BEEF-vdW gives Au2HgSiS3Se (space group #8) (at the lattice parameters of Ag2HgSiS3Se) (remark: doubtful: the gap is so narrow that the bands may be inverted) an electron effective mass of 0.34 m_e.
SCAN0 predicts that CIn4Cl6O (space group #160) has a calculated smallest direct gap of 3.693 eV.
MS-PBEl gives TiSnZrS6 (space group #163) an electron effective mass of 0.74 m_e.
hybrid DFT (HSE06) gives Ge3SnSe2Te2 (space group #99) (uniaxial strain ε = -0.8% along [110]) a lattice constant a of 4.158 Å, a lattice constant c of 12.05 Å, a density of 5.978 g/cm³, a mean distance to the nearest neighbour of 2.711 Å, a shortest distance from Sn to its first shell of neighbours of 2.942 Å and a longest distance from Sn to its first shell of neighbours of 3.146 Å.
hybrid DFT (HSE06) predicts that CsErCdTe3 (space group Cmcm) has a largest spin moment on one atom of 3.005 μB.
rVV10 gives C28H30O2S2 (space group P-1) a hole mass (harmonic mean over directions) of 2.226 m_e.
hybrid DFT (HSE06) gives FeBiO4 (space group #88) a magnetic moment of 0.8 μB/atom.
PBEsol+DMFT predicts that ScFeBC (space group #129) has a largest lasting moment of a d shell in the paramagnet of 1.181 μB, a largest instantaneous moment of a d shell of 2.028 μB and a mass enhancement of the quasiparticles of 2.677.
HSE06+D3(BJ) gives C4H6N4O3S2 (space group #2) a calculated band gap of 4.5 eV.
DFT (r2SCAN) gives Hf11Mo (space group #71) a density of states within about 0.4 eV of the Fermi level of 1.067 states/eV per atom.
WC predicts that Y3Ge7 (space group #65) (under biaxial strain of +3.6% in the (001) plane) has a calculated band gap of 0.0 eV.
HSE06+D3(BJ) predicts that C8H6N2O2Se4 (space group P-1) (-0.8% biaxial strain in the (100) plane) (remark: doubtful) has an electron effective mass of 0.72 m_e.
r²SCAN+D3(BJ) gives Hf2Zr2NbS10 (space group #156) (under 1.5 GPa) a volume of 21 Å³/atom.
r²SCAN+D3(BJ) predicts that C16H4Cl4As4 (space group #2) has a volume of 15 Å³/atom.
HISS+SOC predicts that RuIrNi4Si6 (space group Pmm2) has a calculated band gap of 0.0 eV.
DFT-PBEsol gives Ca2LaYMg4Si4 (space group C2/m) a lowest optical phonon at the zone centre (negative if imaginary) of 37.22 cm⁻¹.
CAM-B3LYP gives CdHgZn2Te4 (space group #39) (62% unlike-species pairs, Cm ordering) a calculated band gap of 3.7 eV.
DFT (r2SCAN) gives Al5N2P2Sb (space group I-4m2) a volume of 17 Å³/atom.
When KAuF4 (KBrF4 type, I4/mcm) is measured, the density is 5.07 g/cm³ (powder, X-ray density). DFT (r2SCAN) gives potassium tetrafluoroaurate(III) (space group #123) a density of 4.524 g/cm³, a mean distance to the nearest neighbour of 2.237 Å, a lattice constant a of 4.243 Å, a lattice constant c of 6.361 Å and a mean distance from the K site to its 8 nearest neighbours of 3.231 Å.
MGGAC predicts that carbon dioxide (space group #136) has a calculated band gap of 7.8 eV.
DFT-PBEsol predicts that Ta5Rh4Co (space group #123) has a density of states within about 0.2 eV of the Fermi level of 0.805 states/eV per atom.
DFT (r2SCAN) predicts that La4ZnPdN4 (space group #65) has a volume of 18 Å³/atom.
DFT-PBEsol predicts that ZrRhPdCu (space group Pmmm) has a formation energy of -0.6 eV/atom.
r²SCAN+D3(BJ) gives NbWMoS6 (space group #156) (uniaxial strain ε = +3% along [11-20]) a volume of 19 Å³/atom.
DFT (LDA) gives manganese(III) iodide (space group #193) (spin spiral, turn angle 90°) a largest spin moment on one atom of 3.626 μB and an energy relative to the parallel start of 12.36 meV per Mn atom.
DFT-PBEsol gives Ti4CoCu (space group #123) (under biaxial strain of +1% in the (110) plane) a magnetic moment of 0.0 μB/atom.
DFT-PBEsol gives RbO4Cl (space group #137) a static dielectric constant of 5.
DFT (r2SCAN) gives HgZn7S7Se (space group #156) a formation energy of -0.9 eV/atom.
DFT (r2SCAN) gives BaAgBiS3 (space group #11) (remark: doubtful) a hole mass (harmonic mean over directions) of 1.535 m_e.
DFT (r2SCAN) predicts that TiVCr2N4 (space group #6) has a formation energy of -1.2 eV/atom.
As measured, unstrained TlFeSe2 (C2/m) has a volume of 25.75 Å³/atom (diffraction). HSE03 gives TlFeSe2 (space group #12) (uniaxial strain ε = -2% along [010]) (remark: not the ground state; doubtful) a volume of 26 Å³/atom.
DFT (r2SCAN) gives Ti2MoGe2Si4 (space group #21) (under biaxial strain of -0.75% in the (100) plane) a lattice constant a of 4.770 Å, a lattice constant b of 8.210 Å, a lattice constant c of 6.499 Å, a density of 5.863 g/cm³, a mean distance to the nearest neighbour of 2.532 Å and a shortest distance from Ge to its first shell of neighbours of 2.570 Å.